Computed values

| compound | space group | case | functional | remark | result | measured |
|---|---|---|---|---|---|---|
| C10H20N6NiO8S2 | P-1, #2 | - | rVV10 | - | lattice constant a 6.387 Å; lattice constant b 8.330 Å; lattice constant c 8.935 Å; density 1.846 g/cm³; mean distance to the nearest neighbour 1.165 Å; shortest distance from S to its first shell of neighbours 1.735 Å | a = 6.389, b = 8.488, c = 8.948 Å (293 K, X-ray diffraction, on the paper's own axes) |
| CaIn5O8 | F-43m | - | HSE06 | doubtful: it includes the strain energy of another functional's geometry | formation energy -1.8 eV/atom | - |
| C2N5Nb7 | Immm, #71 | - | LDA | - | computed band gap 0.0 eV | - |
| B3CCo2Gd2 | P1, #1 | P = 3 GPa | r2SCAN | - | magnetic moment 1.8 μB/atom | - |
| Al2CoNbW2 | Pmma, #51 | - | r2SCAN+rVV10 | - | density of states within about 0.4 eV of the Fermi level 0.728 states/eV per atom | - |
| PdPtSc2 | P4/mmm, #123 | - | PET-OMat-S (machine-learned potential) | - | volume 18 Å³/atom | - |
| Au6ScZn | Cm, #8 | - | AM05 | - | computed band gap 0.0 eV | - |
| Ag2CdGeS3Te | P1 | - | r2SCAN | - | hole mass (harmonic mean over directions) 0.736 m_e; energy relative to the Cm order 5.803 meV/atom | - |